In experiments on unstrained Si3N4 (P31c), the highest zone-centre phonon is 1034 cm⁻¹ (powder, Raman spectroscopy at room temperature). DFT-PBEsol predicts that α-Si₃N₄ [P31c, no. 159] (+1.5% biaxial strain in the (11-20) plane) (remark: without LO-TO splitting) has a highest zone-center phonon of 993 cm⁻¹. DFT-HSE06 predicts that PbZn3Se4 [P-43m] (remark: without LO-TO splitting) has a highest zone-center phonon of 183 cm⁻¹. PET-MAD-S 1.6 (machine-learned potential) gives Ga₄BP₅ [I-4m2, no. 119] (remark: without LO-TO splitting) a highest zone-center phonon of 649 cm⁻¹. r²SCAN+D3(BJ) gives LuHTeSe [Pm, no. 6] (remark: without LO-TO splitting) a highest zone-center phonon of 2373 cm⁻¹. MACE-MPA-0 (machine-learned potential) predicts that Sr₂Bi₂O₇ [Imma, no. 74] (+1% biaxial strain in the (010) plane) (remark: without LO-TO splitting) has a highest zone-center phonon of 627 cm⁻¹. DFT-r2SCAN predicts that SrZn2GaSi [I4mm] (+2.4% uniaxial strain along [100]) (remark: without LO-TO splitting) has a highest zone-center phonon of 312 cm⁻¹. DFT-PBEsol predicts that AlIn₃P₃Sb [Pm, no. 6] (+1.2% uniaxial strain along [100]) (remark: without LO-TO splitting) has a highest zone-center phonon of 412 cm⁻¹. DFT-PBEsol predicts that Sr₂TlInBr₅Cl [P1, no. 1] (remark: without LO-TO splitting) has a highest zone-center phonon of 204 cm⁻¹. DFT-r2SCAN gives ZnAl2Se4 [I-42m] (+2% biaxial strain in the (110) plane) (remark: without LO-TO splitting) a highest zone-center phonon of 402 cm⁻¹. SevenNet-0 (machine-learned potential) gives Pb4GeSn3 [Cmm2] (remark: without LO-TO splitting) a highest zone-center phonon of 178 cm⁻¹. DFT-PBEsol predicts that Hf₂CuH₂ [I4/mmm, no. 139] (remark: without LO-TO splitting) has a highest zone-center phonon of 1210 cm⁻¹. DFT-HSE06 predicts that InAl₃SbAs₃ [P3m1, no. 156] (remark: without LO-TO splitting) has a highest zone-center phonon of 376 cm⁻¹. DFT-PBEsol predicts that Nb3Au [Pm-3n] (-0.5% biaxial strain in the (110) plane) (remark: without LO-TO splitting) has a highest zone-center phonon of 239 cm⁻¹. r²SCAN+D3(BJ) gives HfZrS₃Te [Cm, no. 8] (+1.5% biaxial strain in the (100) plane) (remark: without LO-TO splitting) a highest zone-center phonon of 307 cm⁻¹. DFT-PBEsol predicts that BaYNi₂Si₂ [P4mm, no. 99] (remark: without LO-TO splitting) has a highest zone-center phonon of 337 cm⁻¹. DFT-r2SCAN gives CsHS3 [P21] (remark: without LO-TO splitting) a highest zone-center phonon of 1999 cm⁻¹. DFT-r2SCAN gives Ba2LuBiO6 [Fm-3m] (remark: doubtful: two programs disagree under PBEsol; without LO-TO splitting) a highest zone-center phonon of 706 cm⁻¹. DFT-r2SCAN predicts that CdSiP2 [I-42d] (+0.5% uniaxial strain along [100]) (remark: without LO-TO splitting) has a highest zone-center phonon of 477 cm⁻¹. DFT-r2SCAN predicts that Cs₄IrO₄ [C2/m, no. 12] (remark: without LO-TO splitting) has a highest zone-center phonon of 696 cm⁻¹. DFT (LDA) predicts that Sc₂GeSe [R-3m, no. 166] (+3.38% shear strain between [0001] and [1-100]) (remark: without LO-TO splitting) has a highest zone-center phonon of 279 cm⁻¹. DFT-HSE06 gives Au₂In₂Sb [P-3m1, no. 164] (-4.5% uniaxial strain along [11-20], other dimensions held) (remark: without LO-TO splitting) a highest zone-center phonon of 150 cm⁻¹. rVV10 predicts that TaNb₂S₂Se₄ [P3m1, no. 156] (on the lattice of TaPt2S2Se4) (remark: without LO-TO splitting) has a highest zone-center phonon of 331 cm⁻¹. r²SCAN+D3(BJ) predicts that HfW₃S₆Te₂ [P3m1, no. 156] (remark: without LO-TO splitting) has a highest zone-center phonon of 412 cm⁻¹. MACE-MPA-0 (machine-learned potential) predicts that MnPt₈ [I4/mmm, no. 139] (+6.75% shear strain between [100] and [001]) (remark: without LO-TO splitting) has a highest zone-center phonon of 217 cm⁻¹. DFT-r2SCAN predicts that TaRuCo [P6₃/mmc, no. 194] (remark: without LO-TO splitting) has a highest zone-center phonon of 270 cm⁻¹. DFT-HSE06 predicts that D022 VPd3 [I4/mmm] (remark: without LO-TO splitting) has a highest zone-center phonon of 217 cm⁻¹. DFT-HSE06 gives In₄AlP₄Sb [Imm2, no. 44] (-0.75% uniaxial strain along [010]) (remark: without LO-TO splitting) a highest zone-center phonon of 403 cm⁻¹. DFT-PBEsol gives Ca2Zn4S2TeSe3 [C2] (remark: without LO-TO splitting) a highest zone-center phonon of 295 cm⁻¹. DFT-r2SCAN predicts that CsKYInCl₆ [R3, no. 146] (remark: without LO-TO splitting) has a highest zone-center phonon of 266 cm⁻¹. DFT-PBEsol predicts that PbN3Cl [P21/m] (+0.8% uniaxial strain along [001]) (remark: without LO-TO splitting) has a highest zone-center phonon of 2085 cm⁻¹. DFT-HSE06 gives Sr₂PdZnN [P4/mmm, no. 123] (remark: without LO-TO splitting) a highest zone-center phonon of 612 cm⁻¹. MACE-MPA-0 (machine-learned potential) gives ZrZn₂Sb [I-4m2, no. 119] (remark: without LO-TO splitting) a highest zone-center phonon of 189 cm⁻¹.